Calculated properties

[PBEsol] ordered AgBTe₀.₅Se₁.₅ [C2]: volume = 19.6 A^3/atom
[HSE12+SOC] CuAgHf [P4/nmm]: volume = 16.9 A^3/atom
[PBEsol] YAlB [Cmcm]: volume = 17.1 A^3/atom
[r2SCAN] Ga₂FeMn [P4/mmm] (remark: doubtful): volume = 13.5 A^3/atom
[r²SCAN+SOC] SrC₆ [R3̄m]: volume = 11.4 A^3/atom
[r2SCAN] AlSiP [R3m]: volume = 20.5 A^3/atom
[MACE-MPA-0 (machine-learned potential)] TiZr2V [F-43m]: volume = 19.1 A^3/atom
[PBEsol] CuLaMgP₂ [P3m1]: volume = 20.0 A^3/atom
[SevenNet-0 (machine-learned potential)] BiLi₂SbS₄ [P2/m]: volume = 21.2 A^3/atom
[SOGGA11] Fe₃O₄ (iron(II,III) oxide) [Fd3̄m], at 5 gigapascals: volume = 9.4 A^3/atom [observed: Fe3O4 (Fd-3m) at ambient pressure: volume 10.50 Å³/atom (diffraction)]
[MS2] PtRh₂Cu₃ [P3m1]: volume = 12.8 A^3/atom
[SevenNet-0 (machine-learned potential)] ordered CuIn₀.₅Ga₀.₅Se₂ [I4̄]: volume = 24.0 A^3/atom
[LDA] Zn₂IrMg [I4̄m2]: volume = 13.8 A^3/atom
[r2SCAN] ZnCuPtSr [R3m]: volume = 21.4 A^3/atom
[LDA] ordered W₀.₅Mo₀.₅SiC₂ [P3m1]: volume = 11.2 A^3/atom
[LDA] Ti2Si [P63/mmc]: volume = 14.3 A^3/atom
[MS-B86bl] KSe8 [I-4m2] (remark: doubtful: it relaxed to a cell whose proportions differ from the given one's by over 8%): volume = 43.0 A^3/atom
[WC] AuRbC₂ [P4/mmm], -4.5% strain applied along the [001] axis: volume = 24.6 A^3/atom
[PBEsol] GaAl4Sb5 [I-4]: volume = 29.1 A^3/atom
[LDA] hexagonal lithium phosphide [P6₃/mmc], at 9 gigapascals: volume = 11.8 A^3/atom [observed: Li3P (P63/mmc) at ambient pressure: volume 14.63 Å³/atom (167 K, diffraction)]
[r2SCAN] AlAgTe₂O₈ [C2/m]: volume = 13.9 A^3/atom
[MACE-MPA-0 (machine-learned potential)] GaAl3N2P2 [P3m1], +4.5% biaxial strain in the (0001) plane: volume = 16.4 A^3/atom
[r²SCAN+SOC] Ti3VGa2N2 [P3m1]: volume = 12.5 A^3/atom
[PBEsol] Ti2Rh4SiGe [Cmmm], -0.75% biaxial strain in the (001) plane: volume = 13.5 A^3/atom